DFT results

Crystal & Space group & System & Method & Remark & Result & experiment \\
\hline
In2CuAgS2Te2 & No. 5 & - & r²SCAN+D4 & - & calculated direct gap Eg,dir 0.376 eV & - \\
HfPd3 & Pm-3m & - & hybrid DFT (HSE06) & without LO-TO splitting & ω_max(Γ) 202 cm-1 & - \\
Cu2O & Pn-3m & at 4 GPa & hybrid DFT (HSE06) & - & mean atomic volume 12.7 Å3/atom & Cu2O (Pn-3m) at ambient pressure: volume = 12.96 Å³/atom (diffraction) \\
Mg3Sr2AsP7 & No. 8 & - & hybrid DFT (HSE06) & doubtful: it includes the strain energy of another functional's geometry & Sr5AsP7–Mg5AsP7 mixing energy (Cm endmembers as reference) 19.24 meV/atom & - \\
Lu2Si2O7 & No. 14 & - & DFT-LDA & doubtful: it includes the strain energy of another functional's geometry & heat of formation -3.59 eV/atom & - \\
Zr3CN2 & Immm & - & BEEF-vdW & - & mean atomic volume 12.5 Å3/atom & - \\
ZnPt2Sc3 & No. 123 & - & MS1 & doubtful & density of states within about 0.2 eV of the Fermi energy 0.469 states/eV per atom & - \\
La2CaSe4 & No. 227 & - & DFT (r2SCAN) & - & calculated band-gap energy 2.65 eV & - \\
ScZrRuIr & F-43m & - & MS-B86bl & - & heat of formation -0.84 eV/atom & - \\
InGa2P2Sb & Cm & - & SCAN+rVV10 & - & calculated direct gap Eg,dir 0.647 eV & - \\
ordered LaAl1.5Ga0.5 & No. 25 & - & DFT (PBEsol) & - & directionally averaged bare plasma frequency 3.533 eV; product of resistivity and electron mean free path, averaged over directions 18.93 10⁻¹⁶ Ω m² & - \\
ZnCa3O4 & No. 65 & uniaxial strain ε = -2.4% along [001] & r²SCAN+D3(BJ)-ATM & - & mean atomic volume 12.5 Å3/atom & - \\
Al2GaN3 & No. 139 & (001)-plane biaxial strain: +1.6%, cell clamped out of plane & hybrid DFT (HSE06) & - & calculated band-gap energy 3.79 eV & Al2GaN3 (alloy, P63mc): band gap = 4.87 eV (film, optical transmittance and reflectance) \\
KB3S5 & P1 & +1.2% uniaxial strain along [010] & DD-PBE0 & - & calculated band-gap energy 4.42 eV & - \\
Ag3As11 & No. 8 & (001) biaxial strain, ε = -1% & DFT (PBEsol) & - & frequency of the lowest Γ-point optical mode (negative values denote imaginary frequencies) 35.35 cm-1 & - \\
KNaAg2Te2 & P-3m1 & - & DFT (PBEsol) & - & Debye temperature from elastic wave velocities 182.6 K & - \\